Nb4Mn8Sn3Ge (space group Pm-3m) (double counting: fixed, bands: r2scan, kelvin: 600) was studied in r2SCAN+DMFT at 600 K with a fixed double counting, where its magnetic ions' share of the states at the poorer edge of the gap by DMFT, taken as 0 if there is no gap or a wide band sets it equals 0.00 %.
Within r2SCAN+rVV10, SrRu2Te5 (space group P21/c) is found to have a formation energy of -0.69 eV per atom.
Within B3LYP, TaNSe (space group Pmmn) is found to have a calculated band gap of 1.18 eV.
Within r2SCAN, the (01-18) surface of NaTi3N4 (space group R-3m) is found to have a work function of 3.01 eV.
Within r2SCAN, Cr2UO6 (space group P-31m) is found to have a bulk modulus of 221 GPa.
Within r2SCAN, a (102)-oriented surface of NbTc2 (space group I4/mmm) is found to have a surface energy of 2.74 J/m².
Within r2SCAN, Sr2Mg3O5 (space group Pmmn) is found to have a formation energy of -2.91 eV per atom.
Within r2SCAN, Ta4Mn5CoAl2 (space group P-4m2) is found to have a formation energy of -0.19 eV per atom.
Within r2SCAN+rVV10, As (space group Cmce) is found to have a volume of 23.5 Å³ per atom. As measured, it has a volume of 22.43 Å³/atom (diffraction).
Within r2SCAN+rVV10, Na2PdTe2 (space group Cmc21) is found to have a net magnetic moment of 0.00 μB per atom.
Within r2SCAN, the (21-30) surface of Zr2Mn3Ge (space group P63/mmc) is found to have a work function of 3.77 eV.
Mn3Zn2Ge5 (space group P2_12_12_1) was studied in r2SCAN, where its formation energy equals 0.11 eV per atom.
Mg2Si3Te4S4 (space group I-42m) was studied in HSE06, where its calculated least direct gap equals 2.98 eV and its calculated band gap with spin-orbit coupling equals 2.69 eV.
The (20-1) surface of V5Te4 (space group C2/m) was studied in r2SCAN+rVV10, where its surface energy equals 0.42 J/m².
Mg2MnWN4 (space group Pmma) was studied in r2SCAN, where its net magnetic moment equals 0.00 μB per atom.
Within r2SCAN+rVV10, CuInXeBr4 (space group R-3m) is found to have a volume of 38.1 Å³ per atom.